When GaLa<sub>6</sub>Si<sub>2</sub> (space group No. 71) is calculated with r2SCAN, the elastic constant (C11) is 70.5 GPa, the elastic constant (C12) is 25.5 GPa, the elastic constant (C13) is 29.7 GPa, the elastic constant (C22) is 80.6 GPa, the elastic constant (C23) is 26.5 GPa and the elastic constant (C33) is 66.2 GPa.

When Ir<sub>6</sub>MnCr (space group No. 123) is calculated with r2SCAN with spin–orbit coupling, the orbital moments (spins along c, Cr) is 0.063 μB, the orbital moments (spins along c, Mn) is 0.100 μB, the orbital moments (spins along a, Cr) is 0.081 μB and the orbital moments (spins along a, Mn) is 0.081 μB.

We ran r2SCAN on Nb<sub>3</sub>Ca<sub>2</sub>Ba<sub>5</sub>O<sub>15</sub> (space group No. 87) and found that its mean Bader charge (Ba) is 1.60 e, its mean Bader charge (Ca) is 1.57 e, its mean Bader charge (Nb) is 2.82 e and its mean Bader charge (O) is -1.31 e.

We ran r2SCAN on K<sub>2</sub>U<sub>3</sub>O<sub>20</sub>I<sub>4</sub> (space group No. 2) and found that its volume is 17 Å³/atom. Experiment gives it a volume of 16.28 Å³/atom (293 K, diffraction).

We ran r2SCAN+rVV10 on C7H9NO3 (space group P21/c) and found that its field gradient Vzz (N) is 1.14 ×10²¹ V/m², its field gradient's asymmetry (N) is 0.42, its quadrupole coupling size (N) is 0.562 MHz and its highest NQR line (N) is 0.480 MHz.

When Ba7Sr5W4N16 (space group P21) is calculated with r2SCAN with spin–orbit coupling, the valence spin splitting is 0.00 meV and the conduction spin splitting is 0.00 meV.

When WK<sub>2</sub>Cl<sub>2</sub>F<sub>4</sub> (space group No. 12) is calculated with r2SCAN+U, the field gradient Vzz (Cl) is 12.5 ×10²¹ V/m², the field gradient's asymmetry (Cl) is 0.04, the quadrupole coupling size (Cl) is 24.6 MHz, the highest NQR line (Cl) is 12.3 MHz, the field gradient Vzz (F) is 8.00 ×10²¹ V/m² and the field gradient's asymmetry (F) is 0.65.

When Ni<sub>5</sub>Lu<sub>3</sub>O<sub>12</sub> (space group No. 230) is calculated with r2SCAN+U, the electron effective mass is 7.20 m_e.

When W<sub>2</sub>TaSe<sub>2</sub>S<sub>4</sub> (space group No. 156) is calculated with r2SCAN+rVV10, the hydrostatic bulk modulus is 36.1 GPa.

When Sc2HfAs2 (space group P4/mbm) is calculated with r2SCAN, the volume is 19 Å³/atom.

When RuMnLi<sub>3</sub>O<sub>6</sub> (space group No. 5) is calculated with r2SCAN+U, the site moments (Mn) is 2.60 μB and the site moments (Ru) is -1.56 μB.

When SbS2 (space group C2/m) is calculated with r2SCAN with spin–orbit coupling, the valence spin splitting is 0.00 meV, the valence spin splitting coefficient α is 0.00 eV Å, the conduction spin splitting is 0.00 meV and the conduction spin splitting coefficient α is 0.00 eV Å.

When PtAg3 (space group C2/m) is calculated with r2SCAN, the volume is 17 Å³/atom.

When RuInO<sub>4</sub> (space group No. 13) is calculated with r2SCAN, the mean Bader basin volume (In) is 11.5 Å³, the mean Bader basin volume (Ru) is 10.0 Å³ and the mean Bader basin volume (O) is 12.1 Å³.

When PtHI (space group Ama2) is calculated with r2SCAN shifted to the HSE06 gap with spin–orbit coupling, the calculated onset above band gap is 0.31 eV, the onset of direct absorption at 10 per μm is 2.33 eV, the direct absorption at 589 nm is 1.5 per μm and the efficiency of an ideal solar cell 0.5 μm thick by direct absorption is 16.8 %.

When Na<sub>3</sub>GaH<sub>2</sub>P<sub>2</sub>O<sub>9</sub> (space group No. 12) is calculated with r2SCAN, the electron mass (along b) is 0.48 m_e, the electron mass (at 30° from c) is 0.50 m_e and the electron mass (at 10° from [101]) is 0.53 m_e.